First-principles data

hybrid DFT (HSE06) run on CsTlHg2Se4 (I222) finished: computed E_g^dir = 2.08 eV, computed fundamental gap including spin–orbit effects = 1.96 eV, computed lowest direct energy gap with spin–orbit effects = 2.03 eV
hybrid DFT (HSE06) run on monoclinic Tb(OH)2Br (P21/m) (remark: 4f levels left out) finished: computed E_g^dir = 5.21 eV
hybrid DFT (HSE06) run on KDy(SeO4)2 (P-3) (remark: 4f levels left out) finished: computed E_g^dir = 6.09 eV
hybrid DFT (HSE06) run on monoclinic Co2P5O16 (P2/c) finished: computed E_g^dir = 1.26 eV
hybrid DFT (HSE06) run on trigonal RaBPO5 (P3221) finished: computed E_g^dir = 7.12 eV, computed fundamental gap including spin–orbit effects = 7.12 eV, computed lowest direct energy gap with spin–orbit effects = 7.12 eV
hybrid DFT (HSE06) run on orthorhombic Cs2Pd3Po4 (Fmmm) finished: computed E_g^dir = 0.67 eV, computed fundamental gap including spin–orbit effects = 0.43 eV, computed lowest direct energy gap with spin–orbit effects = 0.55 eV
hybrid DFT (HSE06) run on rhombohedral KGdS2 (R-3m) finished: computed E_g^dir = 3.24 eV; vs measured: KGdS2 (R-3m): band gap 3.76 eV (doped, band edge in photoluminescence excitation)
hybrid DFT (HSE06) run on Na2TlRhCl6 (R3) finished: computed E_g^dir = 3.17 eV, computed fundamental gap including spin–orbit effects = 2.94 eV, computed lowest direct energy gap with spin–orbit effects = 3.12 eV
hybrid DFT (HSE06) run on Fe7Ti3O15 (Cc) finished: computed E_g^dir = 1.33 eV
hybrid DFT (HSE06) run on monoclinic LiNbSiO5 (C2/c) finished: computed E_g^dir = 4.56 eV, computed fundamental gap including spin–orbit effects = 4.56 eV
hybrid DFT (HSE06) run on trigonal NaLiNb2O4 (P-3m1) finished: computed E_g^dir = 2.41 eV, computed fundamental gap including spin–orbit effects = 2.34 eV
hybrid DFT (HSE06) run on Rb2NaGeBr5 (Cmc21) finished: computed E_g^dir = 3.30 eV, computed fundamental gap including spin–orbit effects = 2.92 eV
hybrid DFT (HSE06) run on monoclinic SrCaNiWO6 (Pc) finished: computed E_g^dir = 4.44 eV, computed fundamental gap including spin–orbit effects = 4.30 eV
hybrid DFT (HSE06) run on RhSiTe3 (R-3) finished: computed E_g^dir = 1.39 eV, computed fundamental gap including spin–orbit effects = 0.58 eV, computed lowest direct energy gap with spin–orbit effects = 1.29 eV
r²SCAN+U run on tetragonal Ac2CuO4 (I4/mmm) finished: computed E_g^dir = 1.70 eV, computed fundamental gap including spin–orbit effects = 1.58 eV
hybrid DFT (HSE06) run on cubic Ba2PbUO6 (Fm-3m) finished: computed E_g^dir = 2.58 eV, computed fundamental gap including spin–orbit effects = 2.46 eV, computed lowest direct energy gap with spin–orbit effects = 2.48 eV